Simulation summary

We ran PBE on γ-FeO(OH) in #36 and found that its energy of formation is -1.1 eV per atom. Measurements on it find a formation enthalpy of -549.6 kJ/mol (at 298 K, by acid-solution calorimetry).

When tetragonal K4CaAs2 in #115 is calculated with HSE06, the calculated least direct gap is 1.29 eV.